Simulation summary

GGA-PBEsol run on SrMgCuF8 (Cm) finished: cell volume per atom = 13.6 A^3/atom
r²SCAN run on SrRh2Sn2 (I4/mmm, No. 139) finished: cell volume per atom = 22.7 A^3/atom
Stillinger-Weber (force field) run on Cd4ZnS4Te (R3m, No. 160) finished: cell volume per atom = 25.3 A^3/atom
BEEF-vdW run on Nb8Pd (I4/mmm) finished: cell volume per atom = 17.9 A^3/atom
HSE run on ZnCdHg2S3Se (Pm, No. 6) finished: cell volume per atom = 25.0 A^3/atom
GGA-PBEsol run on Th2Tl2Au2Se5S (Amm2, No. 38) finished: cell volume per atom = 26.2 A^3/atom
MACE-MPA-0 (machine-learned potential) run on Zr2Nb3Fe (R-3m, No. 166) (remark: doubtful: it relaxed to a cell whose proportions differ from the given one's by over 8%) finished: cell volume per atom = 18.8 A^3/atom
r²SCAN run on Al3GaP4S12Se4 (P1, No. 1) finished: cell volume per atom = 23.7 A^3/atom
GGA-PBEsol run on Ir2SnPb (Amm2, No. 38) finished: cell volume per atom = 19.9 A^3/atom
HSE run on IrSbS (Pca21, No. 29) finished: cell volume per atom = 18.3 A^3/atom [measured: volume 18.23 Å³/atom (diffraction)]
HSE run on CsCaHCl2 (P4/mmm, No. 123) finished: cell volume per atom = 27.9 A^3/atom
HSE run on Cs2PtH4 (P42/mnm, No. 136) finished: cell volume per atom = 24.4 A^3/atom
vdW-DF3-opt1 run on Pb2Sn2SSe3 (C2/m, No. 12) finished: cell volume per atom = 27.0 A^3/atom
GGA-PBEsol run on Cs2MgZnTl2F8 (Amm2, No. 38) finished: cell volume per atom = 17.7 A^3/atom
r²SCAN run on K3NaCu4S4 (C2/m) finished: cell volume per atom = 20.6 A^3/atom
r²SCAN run on Mg2HfTi3O10 (Cm, No. 8) finished: cell volume per atom = 11.8 A^3/atom
HSE run on K2Pb2Ge2O7 (P-3, No. 147) finished: cell volume per atom = 18.0 A^3/atom
r²SCAN+rVV10 run on CsMo3S3 (P63/m, No. 176) finished: cell volume per atom = 23.4 A^3/atom
r²SCAN run on TiCu3Ni2 (R3m, No. 160) finished: cell volume per atom = 12.0 A^3/atom
GGA-PBEsol run on FeTi2Si2 (C2/m, No. 12) finished: cell volume per atom = 13.7 A^3/atom
GGA-PBEsol run on TiRhCu (I4mm, No. 107) finished: cell volume per atom = 13.5 A^3/atom
BEEF-vdW run on AgZnHgGaS2Se2 (Cm, No. 8) finished: cell volume per atom = 25.3 A^3/atom
SevenNet-l3i5 (machine-learned potential) run on Sr6NiPt (P312, No. 149) finished: cell volume per atom = 43.1 A^3/atom
r²SCAN+D3(BJ) run on ZrTi2Sn2S10 (C2/m, No. 12) finished: cell volume per atom = 21.7 A^3/atom
GGA-PBEsol run on SrMgCl4 (Cmmm, No. 65) finished: cell volume per atom = 26.8 A^3/atom
r²SCAN run on CoPt2 (P-62m) finished: cell volume per atom = 14.1 A^3/atom
PET-OMat-S (machine-learned potential) run on Zr2Si2TeS (P4mm, No. 99) finished: cell volume per atom = 20.0 A^3/atom
PET-MAD-S 1.6 (machine-learned potential) run on FrGaS2 (C2/c, No. 15) finished: cell volume per atom = 33.2 A^3/atom
r²SCAN run on TbGa2 (P6/mmm, No. 191) finished: cell volume per atom = 21.0 A^3/atom [measured: volume 20.25 Å³/atom (diffraction)]
MACE-MPA-0 (machine-learned potential) run on U2SiGeO8 (I-4, No. 82) finished: cell volume per atom = 11.9 A^3/atom
HSE06+D3 run on In2Al3GaTe5Se (Cm, No. 8) finished: cell volume per atom = 32.2 A^3/atom
GGA-PBEsol run on K4CuAgSbBi (Cm, No. 8) finished: cell volume per atom = 32.9 A^3/atom